compound & symmetry & system & functional & remark & result & observed \\
\hline
Sn$_{2}$HgCdAg$_{4}$S$_{4}$Se$_{4}$ & P1 & - & DFT-HSE06 & - & calculated band gap 0.9 eV & - \\
NiFe$_{3}$Co$_{4}$ & P-4m2 & external pressure of 3 GPa & DFT-PBEsol & - & change in volume -1.348 % & - \\
Bi$_{2}$ZnS$_{4}$ & P-3m1 & - & MGGAC & - & electron effective mass 0.80 electron masses & - \\
Y$_{5}$CSe$_{4}$ & I4/m & - & DFT-PBEsol & - & bulk modulus 87 GPa & - \\
carbon dioxide & P2$_{1}$/c & - & DFT-PBEsol & - & lowest optical phonon at the zone centre (negative if imaginary) -210.4 cm⁻¹; mean electronic relative permittivity 3.439; long-wavelength refractive index (mean over directions) 1.855 & CO2 (cubic): refractive index 1.4 (at 589 nm, solid CO2) \\
W$_{3}$NbS$_{3}$Se$_{5}$ & P3m1 & external pressure of 1 GPa & GFN1-xTB (tight binding) & - & density of states within about 0.4 eV of the Fermi level 0.350 states/eV per atom & - \\
FeSc$_{6}$Se$_{2}$ & P-62m & - & DFT-HSE06 & - & density of states within about 0.2 eV of the Fermi level 0.535 states/eV per atom & - \\
WRe$_{2}$S$_{4}$Te$_{2}$ & P3m1 & - & r²SCAN+D3(BJ) & - & density of states within about 0.2 eV of the Fermi level 0.396 states/eV per atom & - \\
NiMn$_{4}$InSe$_{8}$ & F-43m & - & DFT-PBEsol & - & bulk modulus 51 GPa & - \\
Sn3Se5Te & Cm & - & rev-vdW-DF2 & - & volume 26 Å³ per atom & - \\
Ag$_{8}$SbP$_{2}$ & C2/m & - & DFT-PBEsol & - & density of states within about 0.4 eV of the Fermi level 0.237 states/eV per atom & - \\
PbCd5S4Se2 & P3m1 & - & DFT-r2SCAN & - & hole mass (harmonic mean over directions) 0.449 m_e & - \\
BiAuCa & P6$_{3}$/mmc & - & r²SCAN+D3(BJ)-ATM & - & volume 27 Å³ per atom & BiAuCa (F-43m): volume 26.80 Å³/atom (diffraction) \\
krypton & Fm-3m & - & vdW-DF3-opt2 & - & calculated band gap 7.0 eV & Kr (solid, Fm-3m): band gap 11.7 eV \\
Ga$_{3}$AlAsSb$_{3}$ & P3m1 & - & DFT-r2SCAN & - & volume 28 Å³ per atom & - \\
antiperovskite Ba3SnO & Pm-3m & - & DFT-PBEsol & - & shear modulus (Hill average) 28.05 GPa; Young's modulus (Hill average) 68.52 GPa; elastic constant C11 79.27 GPa; elastic constant C12 21.92 GPa; elastic constant C44 27.63 GPa; Poisson's ratio (Hill average) 0.222 & - \\
LiPt$_{2}$ & Fd-3m & - & r²SCAN+SOC & - & density of states within about 0.2 eV of the Fermi level 0.408 states/eV per atom & - \\
Zr2AgNiCu2In2 & P-4m2 & - & HISS & - & density of states within about 0.2 eV of the Fermi level 0.187 states/eV per atom & - \\
InAlO3 & R3c & -1% biaxial strain in the (0001) plane & PET-MAD-S 1.6 (machine-learned potential) & - & energy relative to the unstrained cell 3.208 meV/atom; mean in-plane stress, positive in tension -5.080 GPa & - \\
InCoTiTa & P4mm & - & DFT (LDA) & - & density of states within about 0.2 eV of the Fermi level 0.894 states/eV per atom; mean Fermi velocity 2.434 10⁵ m/s; largest spin moment on one atom 0.000 μB & - \\
Co$_{3}$Hf$_{2}$Si & P6$_{3}$/mmc & - & rMS-RPBEl & - & formation energy -0.6 eV per atom & - \\
C6H12Se2 & P-1 & at 2 GPa & r²SCAN+D3(BJ)-ATM & - & electron effective mass 2.28 electron masses & - \\
BaAgGa6 & P4/mmm & - & SOGGA11 & - & formation energy -0.3 eV per atom & - \\
ordered In$_{0.5}$Ga$_{0.5}$Se & Imma & - & HISS & - & calculated band gap 0.0 eV & - \\
YCuS2 & R-3m & - & DFT-r2SCAN & - & electron effective mass 0.70 electron masses & - \\
iron palladium & Pmma & - & MACE-MPA-0 (machine-learned potential) & - & lowest optical phonon at the zone centre (negative if imaginary) 93.19 cm⁻¹ & - \\
Ga$_{4}$ScHfLa$_{2}$ & P4/mmm & - & DFT-PBEsol & - & density of states within about 0.2 eV of the Fermi level 0.624 states/eV per atom & - \\
Mo2WMn6Si3 & C2/m & - & HISS & - & volume 12 Å³ per atom & - \\
Al$_{2}$AgCo & Fm-3m & external pressure of 7.5 GPa & DFT-r2SCAN & - & volume 13 Å³ per atom & - \\
Al$_{2}$AuCuS$_{4}$ & I-4 & external pressure of 2 GPa & DFT-r2SCAN & - & electron effective mass 0.23 electron masses & - \\
bismuth tungsten oxide & Aea2 & biaxially strained by -1.5% in the (001) plane & PET-OMat-S (machine-learned potential) & - & volume 14 Å³ per atom & unstrained Bi2WO6 (Pca21): volume 13.55 Å³/atom (diffraction) \\
Ni$_{6}$PtCr & P4/mmm & - & DFT-r2SCAN & doubtful: it includes the strain energy of another functional's geometry & formation energy 0.0 eV per atom & - \\